Simulation summary

Q: What does r²SCAN+rVV10 give for hexagonal Pr3 Sb5 Ti1 in P6_3/mcm, #193?
A: The shortest Ti–Sb distance is 2.85 Å, the minimum Sb–Sb interatomic distance is 3.12 Å and the shortest Pr–Sb distance is 3.19 Å.

Q: What does DFT-r2SCAN give for tetragonal Hf4 Ir3 V1 in I4/mmm, #139?
A: The d ln M/d ln V is 3.63 and the bulk modulus of elasticity is 186 GPa.

In the lab, Ca2 Li2 O10 Ta3 (I4/mmm) shows a volume of 11.85 Å³/atom (diffraction).
Task: estimate the DFT-r2SCAN result for tetragonal Ca2 Li2 O10 Ta3 in I4/mmm, #139.
Answer: average volume per atom 12.0 Å³/atom

Q: What does DFT-r2SCAN give for tetragonal Mn3 Pd12 Sb1 in P4/mmm, #123?
A: The B0 is 163 GPa.

Task: estimate the r²SCAN+U result for rhombohedral Ni1 O6 Sr3 Zn1 in R-3c, #167.
Answer: G 67.5 GPa, Young's modulus E 172 GPa, transverse contraction ratio 0.28, volumetric mass density 5.68 g cm⁻³, bulk modulus of elasticity 128 GPa and universal elastic anisotropy index 0.34

Task: estimate the DFT-r2SCAN result for monoclinic Au4 La2 Y3 in P2_1/c, #14.
Answer: average Bader volume of La 25.5 Å^3, average Bader volume of Y 16.6 Å^3 and average Bader volume of Au 34.7 Å^3

Task: estimate the r²SCAN+U shifted to the HSE06 gap result for triclinic Co3 O8 Zn2 in P-1, #2.
Answer: real part of the refractive index at 589 nm with the electric field 8° off the b axis 2.88, RI at 589 nm (vibration direction 19° from a) 3.18 and RI at 589 nm (38° from the c axis) 3.57

Q: What does DFT-r2SCAN give for tetragonal Al1 Ge4 Pt3 Sr2 in P-4m2, #115?
A: The Im ε_inter at ħω = 3 eV is 9.2 and the Im ε_inter at ħω = 5 eV is 6.8.